Computed values

Task: estimate the PBEsol result for tetragonal NaK$_2$Br$_3$ in I4/mmm (remark: without LO-TO splitting).
Answer: highest zone-center phonon 138 cm⁻¹

Task: estimate the PET-MAD-S 1.6 (machine-learned potential) result for orthorhombic Cd$_2$HgZnSe$_3$S in Pmm2 (+1.2% biaxial strain in the (001) plane) (remark: without LO-TO splitting).
Answer: highest zone-center phonon 262 cm⁻¹

Q: What does r2SCAN give for Cd3HgSb4As4 in R3m (+4.5% biaxial strain in the (0001) plane) (remark: without LO-TO splitting)?
A: The highest zone-center phonon is 159 cm⁻¹.

Q: What does PET-MAD-S 1.6 (machine-learned potential) give for rhombohedral SnPb$_4$Se$_2$Te$_3$ in R3m (remark: without LO-TO splitting)?
A: The highest zone-center phonon is 144 cm⁻¹.

Task: estimate the r2SCAN result for orthorhombic AuSi in Immm (on the lattice of CuSi) (remark: without LO-TO splitting).
Answer: highest zone-center phonon 610 cm⁻¹

Q: What does HSE06 give for Y2SbO2 in I4/mmm (on the lattice of Y2BiO2) (remark: without LO-TO splitting)?
A: The highest zone-center phonon is 537 cm⁻¹.

Task: estimate the PBEsol result for beta-MoSi$_2$ (-1.2% biaxial strain in the (10-10) plane) (remark: without LO-TO splitting).
Answer: highest zone-center phonon 436 cm⁻¹
When unstrained MoSi2 (I4/mmm) is measured, the highest zone-centre phonon is 440 cm⁻¹ (Raman scattering).

Q: What does r2SCAN+rVV10 give for orthorhombic Ni$_2$Te in Cmcm (+0.5% biaxial strain in the (010) plane) (remark: without LO-TO splitting)?
A: The highest zone-center phonon is 276 cm⁻¹.

Task: estimate the MACE-MPA-0 (machine-learned potential) result for tetragonal Ba$_3$Ti$_2$S$_6$ in I4/mmm (-0.5% biaxial strain in the (001) plane) (remark: without LO-TO splitting).
Answer: highest zone-center phonon 317 cm⁻¹

Task: estimate the PET-MAD-S 1.6 (machine-learned potential) result for orthorhombic Mg$_2$Cu$_3$Zn$_3$ in Amm2 (remark: without LO-TO splitting).
Answer: highest zone-center phonon 316 cm⁻¹

Task: estimate the HISS result for tetragonal Ge$_3$Si$_2$ in I4$_1$/amd (remark: without LO-TO splitting).
Answer: highest zone-center phonon 498 cm⁻¹

Q: What does HSEsol give for Ti3Zn2Sn in P4/mmm (remark: without LO-TO splitting)?
A: The highest zone-center phonon is 239 cm⁻¹.

Task: estimate the PBE0 result for tetragonal Rb$_2$ZnSnTe$_4$ in I-42m (remark: without LO-TO splitting).
Answer: highest zone-center phonon 205 cm⁻¹

Q: What does PET-OMAD-S (machine-learned potential) give for orthorhombic VPd in Pmma (remark: without LO-TO splitting)?
A: The highest zone-center phonon is 250 cm⁻¹.

Q: What does HISS+SOC give for trigonal KCdSbCl$_6$ in P312 (-2% biaxial strain in the (0001) plane) (remark: without LO-TO splitting)?
A: The highest zone-center phonon is 260 cm⁻¹.

Q: What does MACE-MPA-0 (machine-learned potential) give for Rb2AcBiS4 in P2/m (remark: without LO-TO splitting)?
A: The highest zone-center phonon is 244 cm⁻¹.

Q: What does PET-OMat-S (machine-learned potential) give for BaFe2PAs in I4mm (-1.5% uniaxial strain along [100]) (remark: without LO-TO splitting)?
A: The highest zone-center phonon is 405 cm⁻¹.

Q: What does HSE06 give for Ga3AlN4 in R3m (-1.6% uniaxial strain along [11-20]) (remark: without LO-TO splitting)?
A: The highest zone-center phonon is 800 cm⁻¹.

Q: What does PET-OMat-S (machine-learned potential) give for tetragonal MgAgCu$_2$ in P4/mmm (remark: without LO-TO splitting)?
A: The highest zone-center phonon is 275 cm⁻¹.

Q: What does PBEsol give for rhombohedral BaYbB$_2$O$_6$ in R-3 (remark: doubtful: differences from other cells or methods may come from unequal k-meshes, smearings or other settings; without LO-TO splitting)?
A: The highest zone-center phonon is 1225 cm⁻¹.

Task: estimate the PBEsol+D3(BJ)-ATM result for tetragonal CsAgMgTe$_2$ in I-4m2 (+3% uniaxial strain along [100], other dimensions held) (remark: without LO-TO splitting).
Answer: highest zone-center phonon 256 cm⁻¹

Task: estimate the MACE-MPA-0+D3(BJ) (machine-learned potential) result for 1T-PtS2 in P-3m1 (+1.12% shear strain between [1-100] and [0001]) (remark: without LO-TO splitting).
Answer: highest zone-center phonon 325 cm⁻¹
When PtS2 (P-3m1) is measured, the highest zone-centre phonon is 343 cm⁻¹ (film, Raman).

Q: What does r2SCAN give for LaScIn2O6 in R-3 (remark: without LO-TO splitting)?
A: The highest zone-center phonon is 591 cm⁻¹.

Task: estimate the HSE06 result for MgNiP in P4/nmm (remark: without LO-TO splitting).
Answer: highest zone-center phonon 356 cm⁻¹